Compound & Space group & Case & experimental value & Functional & Remark & Result \\
\hline
Mn2HgS2Te & Imm2, orthorhombic & - & - & vdW-DF & not the ground state & max. atomic spin moment ms 4.450 Bohr magnetons \\
BaMnZnF6 & P312 & - & - & LDA+U & - & max. atomic spin moment ms 4.664 Bohr magnetons \\
LiLa2RuO6 & C2/m, monoclinic & -1.2% biaxial strain in the (001) plane & unstrained LiLa2RuO6 (P21/c): ordered moment 2.2 μB (powder, for Ru, neutron diffraction) & r2SCAN & - & max. atomic spin moment ms 2.016 Bohr magnetons; strain-induced change in total energy 2.890 meV per atom; average in-plane stress (σxx + σyy)/2 (tensile > 0) -2.926 GPa \\
CaFeCl5 & C2/c, monoclinic & - & - & PBEsol & not the ground state & max. atomic spin moment ms 3.848 Bohr magnetons \\
TiNbAu8Ag2 & P4/mmm, tetragonal & - & - & PBEsol & doubtful & max. atomic spin moment ms 0.204 Bohr magnetons \\
H4MnO2Cl2 & C2/m, monoclinic & +3% uniaxial strain along [001] & - & LDA+U & not the ground state & max. atomic spin moment ms 4.518 Bohr magnetons \\
FePd3 & Pmmn, orthorhombic & spins up-down-up-down & FePd3 (Cu3Au type, Pm-3m): ordered moment 2.72 μB (for Fe, ordered state) & PBEsol & - & max. atomic spin moment ms 3.215 Bohr magnetons; energy difference E − E(ferromagnetic start) 158.7 meV per Fe atom; DOS within ~0.4 eV of EF 1.077 states/eV per atom \\
Ag3VF7 & Cm, monoclinic & on the lattice of Ag3MnF7 & - & HSE06 & - & max. atomic spin moment ms 0.968 Bohr magnetons \\
Ni2SiO4 & Fd-3m & - & Ni2SiO4 (Pnma): ordered moment 2.03 μB (for Ni, 2 K, neutron powder diffraction) & MVS & - & max. atomic spin moment ms 1.672 Bohr magnetons \\
CoSn & Pm-3m & on the lattice of CoAl & - & r²SCAN+SOC & doubtful & max. atomic spin moment ms 0.314 Bohr magnetons \\
NaRuO3 & R-3c, rhombohedral & - & - & r2SCAN & not the ground state; doubtful & max. atomic spin moment ms 1.366 Bohr magnetons \\
SrMn2F6 & P-31m & - & - & mBJ & - & max. atomic spin moment ms 4.649 Bohr magnetons \\